{"compound": "Li2In2GeS6", "space_group": "Cc", "method": "DFT-PBE", "atomic volume [Å^3/atom]": 24, "expt.": "volume 22.29 Å³/atom (296 K, diffraction)"}
{"compound": "K3Ta2AsSe11", "space_group": "Cc", "method": "DFT-PBE", "atomic volume [Å^3/atom]": 30, "expt.": "volume 27.78 Å³/atom (diffraction)"}
{"compound": "chalcopyrite LiGaTe2", "method": "vdW-DF-cx", "atomic volume [Å^3/atom]": 30}
{"compound": "cubic Laves phase LaRu2", "method": "r2SCAN0", "atomic volume [Å^3/atom]": 19, "expt.": "volume 19.10 Å³/atom (diffraction)"}
{"compound": "rhombohedral Bi2Te3", "space_group": "R-3m", "method": "PBE+D3", "atomic volume [Å^3/atom]": 34, "expt.": "volume 33.95 Å³/atom (diffraction)"}
{"compound": "CsCdInTe3", "space_group": "C2/c", "method": "vdW-DF3-opt2", "atomic volume [Å^3/atom]": 40, "expt.": "volume 39.58 Å³/atom (293 K, diffraction)"}
{"compound": "OsO4", "space_group": "C2/c", "method": "optB88-vdW", "atomic volume [Å^3/atom]": 16, "expt.": "OsO4 (C2): volume 16.43 Å³/atom (diffraction)"}
{"compound": "Ba3MgTa2O9", "space_group": "P-3m1", "method": "revPBE", "atomic volume [Å^3/atom]": 14, "expt.": "volume 13.65 Å³/atom (diffraction)"}
{"compound": "Mg7Si4O14(OH)2", "space_group": "C2", "method": "PBEsol, at 300 K with vibrations, on the crystal relaxed again in that", "atomic volume [Å^3/atom]": 9, "expt.": "Mg7Si4O14(OH)2 (Pmma): volume 9.28 Å³/atom (diffraction)"}
{"compound": "IrSe2", "space_group": "Pnma", "method": "vdW-DF2", "atomic volume [Å^3/atom]": 22, "expt.": "volume 19.35 Å³/atom (diffraction)"}
{"compound": "rutile (TiO2)", "method": "optB88-vdW", "atomic volume [Å^3/atom]": 11, "expt.": "volume 10.41 Å³/atom (diffraction)"}
{"compound": "monoclinic GeP", "method": "rev-vdW-DF2", "atomic volume [Å^3/atom]": 21, "expt.": "volume 20.75 Å³/atom (90 K, diffraction)"}
{"compound": "Ba3GeS5", "space_group": "Pnma", "method": "r2SCAN0", "atomic volume [Å^3/atom]": 28, "expt.": "volume 27.49 Å³/atom (296 K, diffraction)"}
{"compound": "cubic AlSb", "method": "PBE+D3", "atomic volume [Å^3/atom]": 29, "expt.": "volume 28.86 Å³/atom (diffraction)"}
{"compound": "inverse Heusler Fe2CoSi", "method": "B3LYP", "atomic volume [Å^3/atom]": 12}
{"compound": "Pd2Al", "space_group": "Pnma", "method": "vdW-DF2", "atomic volume [Å^3/atom]": 16}